DFT results

[PET-MAD-S 1.6 (machine-learned potential)] Zr6PdTe2 (P-62m), (10-10) surface, 6.7 Å film: surface energy γ = 1.4 J/m²
[PBEsol+DMFT] Ir-Rh-Zn-Ga compound IrRhZnGa (F-43m, No. 216): highest long-lived on-site d-electron moment in the paramagnetic (PM) phase = 0.036 μ_B, maximum short-time (τ = 0) d-shell moment = 1.128 μ_B, quasiparticle mass enhancement = 1.051
[optB88-vdW] ordered Cd0.5Zn0.5Se0.5Te0.5(010) surface (Cc, No. 9), 4.3 Å thick film (remark: doubtful: it includes the strain energy of another functional's geometry): surface energy γ = 0.4 J/m²
[r2SCAN] 2H-tantalum diselenide: N(E) within ~0.4 eV of EF = 0.629 states/eV per atom
[r2SCAN] FeTa2O6 (iron(II) tantalate) (C2/m, No. 12): cell volume per atom = 12 Å3/atom [experiment: FeTa2O6 (P42/mnm): volume 11.52 Å³/atom (diffraction)]
[r2SCAN] barium scandium titanium oxide (Ba3ScTi2O9) (P-3m1, No. 164), Bi incorporated on the Ti sublattice, sublattice concentration 1/4: ΔE_sub = 6.0 eV
[HSE06] K2TlBr3 (Immm), (010) surface, 13.1 Å film: surface energy γ = 0.1 J/m²
[r2SCAN] cerium lanthanum oxide (CeLaO2) (R-3m, No. 166): N(E) within ~0.4 eV of EF = 1.089 states/eV per atom
[r2SCAN] Mo-Cr-Mn compound Mo2CrMn3 (R-3m, No. 166): N(E) within ~0.4 eV of EF = 1.245 states/eV per atom
[HISS+SOC] CdSiN2(110) surface (I-42d, No. 122), 13.5 Å thick film: theoretical direct band gap = 3.515 eV
[PET-OMAD-S (machine-learned potential)] SrInSn4 (Immm), (010) surface, 10.5 Å film: surface energy γ = 0.7 J/m²
[HSE03+SOC] calcium tantalum nitride (CaTaN2) (R-3m, No. 166): N(E) within ~0.2 eV of EF = 0.282 states/eV per atom, mean Fermi speed = 6.641 10⁵ m/s
[LDA] Au-Ag-In compound Au3Ag2In2 (C2/m, No. 12), (001) face, 12.9 Å thick film: theoretical band gap = 0.0 eV
[SevenNet-l3i5 (machine-learned potential)] Ba4GeP (Fddd), Sb substituting for Ge, 1 in 4: ΔE_sub = -1.3 eV
[HISS] Ta-Nb compound Ta4Nb5 (P-3m1, No. 164), (10-10) face, 16.1 Å thick film: theoretical band gap = 0.0 eV
[optB86b-vdW] ordered MgS0.5Se0.5(010) surface (Pmmn, No. 59), 5.3 Å thick film: valence band maximum below the vacuum level = 5.4 eV
[PBEsol] InGeTe3 (P21/m), (100) surface, 11.1 Å film: theoretical band gap = 0.0 eV
[HSE06] titanium vanadium carbide (Ti2V2C3) (C2/m, No. 12), (010) face, 6.0 Å thick film: total magnetic moment per atom = 0.3 μ_B/atom
[r2SCAN] ordered CsNa0.5Li1.5As (Pm, No. 6), Sr incorporated on the Na sublattice, sublattice concentration 1/4 (remark: doubtful: the moment doesn't fit the electron count, so bands are partly filled on this k-mesh): theoretical largest gap near EF = 0.511 eV, theoretical energy gap between occupied and unoccupied states = 0.000 eV
[HSE06] Hf-Pd-Sn compound HfPd2Sn, (110) surface slab, ≈9 Å thick, Hf → Zr substitution at the outermost Hf sites: WF = 4.1 eV
[PBEsol] scandium tantalum niobium carbide (Sc3Ta2NbC6), (010) surface slab, approximately 14 Å in thickness, {11-20}-oriented in the parent hexagonal frame, yttrium in place of the outermost scandium: theoretical band gap = 0.0 eV
[vdW-DF-C09] Mg-Y compound Mg5Y (R32, No. 155), (10-10) face, 8.0 Å thick film: WF = 2.7 eV
[r2SCAN] La-Pd-Ga compound LaPd2Ga (R-3m, No. 166): N(E) within ~0.2 eV of EF = 0.514 states/eV per atom, mean Fermi speed = 5.478 10⁵ m/s
[PBEsol] La2YO3 (P-3m1), (10-10) surface, 12.1 Å film: surface energy γ = 1.3 J/m²
[Stillinger-Weber (force field)] mercury zinc telluride (HgZn2Te3) (Imm2, No. 44), (010) face, 6.6 Å thick film: surface energy γ = 0.7 J/m²
[HSE06+D3] Y2GeCl2 (P-3m1, No. 164): cell volume per atom = 27 Å3/atom
[PBEsol+D3(BJ)] MgZn5Ge3O12 (P1, No. 1): theoretical band gap = 2.3 eV
[r2SCAN] thallium chromium osmium oxide (TlCrOsO6) (P312, No. 149): total magnetic moment per atom = 0.3 μ_B/atom
[r2SCAN] Pt3Pd3GeSi2 (P3), neutral Pt-on-Pd antisite, 27-atom cell: N(E) within ~0.4 eV of EF = 0.205 states/eV per atom
[HSE06] titanium manganese oxide (TiMn2O6) (P-31m, No. 162), (10-10) face, 4.1 Å thick film (remark: not the ground state): total magnetic moment per atom = 0.7 μ_B/atom
[DD-PBE0] Rb6BiAsS8 (P-43m, No. 215): theoretical band gap = 3.2 eV
[r²SCAN+D3(BJ)] Nb2MoS5Se (Cm): B0 = 53 GPa